According to HSE, InAl3As4 [Pc] has a calculated band-gap energy of 2.04 eV.

According to HSE, Cu2Sn2Te3 [P21/c] (at p = 2 GPa) has a calculated band-gap energy of 0.00 eV.

According to MS0, Tl2PdF3Br [Amm2] (+4.5% [001]/[100] shear strain) has a calculated band-gap energy of 1.78 eV.

At the HSE level, Nb2VPt [P42/mmc] (AFM stacking of FM (100) layers) shows a calculated band-gap energy of 0.00 eV.

At the HISS level, C8H12 [C2/c] (at p = 6 GPa) shows a calculated band-gap energy of 7.88 eV.

At the SCAN level, PdAg3 [P63/mmc] shows a calculated band-gap energy of 0.00 eV.

At the DD-r2SCANH level, C2H9N4O4As [Cc] (at p = 1.5 GPa) shows a calculated band-gap energy of 8.42 eV.

At the r²SCAN level, SiO2 [Cc] shows a calculated band-gap energy of 6.34 eV. As measured, SiO2 (quartz, P3121) has a band gap of 9.0 eV (approximate).

According to rVV10, C18H8N4Te2 [C2/m] (+1% biaxial strain parallel to (001)) has a calculated band-gap energy of 0.00 eV.

According to MS-PBEl, ZrNi2Sn [P63/mmc] has a calculated band-gap energy of 0.00 eV. As measured, ZrNi2Sn (Heusler, Fm-3m) has a band gap of 0 eV (a metal, no gap).

According to HSE12, rhombohedral Al4C3 has a calculated band-gap energy of 2.45 eV. When it is measured, the band gap is 2.3 eV (single crystal, optical absorption).

At the r2SCAN+SOC level, InGaAl5P7 [R3m] shows a calculated band-gap energy of 1.40 eV.